Computed values

half-Heusler LiZnP was studied in vdW-DF2, where its volume equals 17 Å³ per atom. Experimentally, it has a volume of 16.08 Å³/atom (diffraction).
Within rev-vdW-DF2, B1 ScN is found to have a volume of 11 Å³ per atom. When it is measured, the volume is 10.94 Å³/atom (diffraction).
Within RPBE, Cs2AgBiBr6 in Fm-3m is found to have a volume of 41 Å³ per atom.
eulytine (Bi4Si3O12) was studied in optB88-vdW, where its volume equals 15 Å³ per atom. Experimentally, it has a volume of 14.38 Å³/atom (diffraction).
Within r2SCAN0, CuAlTe2 in I-42d is found to have a volume of 27 Å³ per atom.
Within HSEsol, dolomite CaMg(CO3)2 in R-3 is found to have a volume of 10 Å³ per atom. Measurements on CaMg(CO3)2 (R-3) find a volume of 10.65 Å³/atom (diffraction).
wurtzite ZnO in P63mc was studied in BLYP, where its volume equals 13 Å³ per atom. As measured, ZnO (P63mc) has a volume of 11.90 Å³/atom (293 K, diffraction).
Within B3LYP, SrTa2O6 in Pnma is found to have a volume of 14 Å³ per atom. In experiments on it, the volume is 13.12 Å³/atom (diffraction).
Within r2SCANh, cotunnite-type CaH2 is found to have a volume of 12 Å³ per atom. As measured, it has a volume of 11.98 Å³/atom (diffraction).
Within DFT-PBE, Cu2ZnSiS4 in Pmn21 is found to have a volume of 18 Å³ per atom. Measurements on it find a volume of 18.26 Å³/atom (296 K, diffraction).
NaGe3P3 in Pmc21 was studied in DFT (r2SCAN), where its volume equals 23 Å³ per atom. Experiment gives it a volume of 22.51 Å³/atom (93 K, diffraction).
Within r2SCAN+D3, LaNi in Cmcm is found to have a volume of 22 Å³ per atom.
β-RuP4 in P-1 was studied in DFT (LDA), where its volume equals 15 Å³ per atom. Measurements on it find a volume of 15.44 Å³/atom (diffraction).
orthorhombic LaFeO3 in Pnma was studied in r2SCAN+D3, where its volume equals 12 Å³ per atom. Experimentally, LaFeO3 (Pnma) has a volume of 12.10 Å³/atom (50 K, diffraction).
TlTaS3 in Pnma was studied in AM05, where its volume equals 23 Å³ per atom. Experiment gives TlTaS3 (Pnma) a volume of 22.97 Å³/atom (diffraction).
AlB2-type TiB2 in P6/mmm was studied in DFT (r2SCAN), where its volume equals 9 Å³ per atom. Experimentally, it has a volume of 8.59 Å³/atom (diffraction).
wurtzite CdSe in P63mc was studied in vdW-DF-cx, where its volume equals 28 Å³ per atom. When CdSe (P63mc) is measured, the volume is 28.05 Å³/atom (diffraction).
Within DFT (r2SCAN), cubic Rb2SnBr6 is found to have a volume of 35 Å³ per atom.
L10 TiRh was studied in r2SCANh, where its volume equals 15 Å³ per atom. Experiment gives TiRh (P4/mmm) a volume of 14.95 Å³/atom (diffraction).
Within DFT (r2SCAN), RbPb2Cl5 in P21/c is found to have a volume of 29 Å³ per atom.
Within r2SCAN+rVV10, at 300 K with vibrations, B1 KI is found to have a volume of 44 Å³ per atom. In experiments on KI (Fm-3m), the volume is 44.09 Å³/atom (diffraction).
orthorhombic BaI2 in Pnma was studied in optB86b-vdW, where its volume equals 41 Å³ per atom. When it is measured, the volume is 42.18 Å³/atom (diffraction).
Within DFT-PBE, Pb7Bi4Se13 in C2/m is found to have a volume of 30 Å³ per atom. Experiment gives Pb7Bi4Se13 (C2/m) a volume of 28.43 Å³/atom (100 K, diffraction).
Within BEEF-vdW, LuPd3 in Pm-3m is found to have a volume of 18 Å³ per atom. Experiment gives LuPd3 (Pm-3m) a volume of 16.43 Å³/atom (diffraction).
half-Heusler LuPtBi in F-43m was studied in optB88-vdW, where its volume equals 25 Å³ per atom.
Within PBEsol, at 300 K with vibrations, on the crystal relaxed again in that, hcp Ho in P63/mmc is found to have a volume of 30 Å³ per atom. When it is measured, the volume is 31.12 Å³/atom (diffraction).
Within vdW-DF3-opt2, RhSn2 in I4/mcm is found to have a volume of 20 Å³ per atom. Experimentally, it has a volume of 19.25 Å³/atom (diffraction).
ZrSnS3 in Pnma was studied in DFT-PBE, where its volume equals 25 Å³ per atom. Measurements on ZrSnS3 (Pnma) find a volume of 23.63 Å³/atom (295 K, diffraction).
Within MS2, NASICON-type RbTi2(PO4)3 is found to have a volume of 13 Å³ per atom. As measured, it has a volume of 12.97 Å³/atom (295 K, diffraction).
Within revTPSS, δ-Er2S3 in P21/m is found to have a volume of 23 Å³ per atom. Measurements on it find a volume of 22.95 Å³/atom (diffraction).
BeI2 in I41/acd was studied in BEEF-vdW, where its volume equals 37 Å³ per atom. When it is measured, the volume is 33.01 Å³/atom (diffraction).
Ni2MnIn in Fm-3m was studied in PBE0, where its volume equals 14 Å³ per atom. Experimentally, it has a volume of 13.96 Å³/atom (diffraction).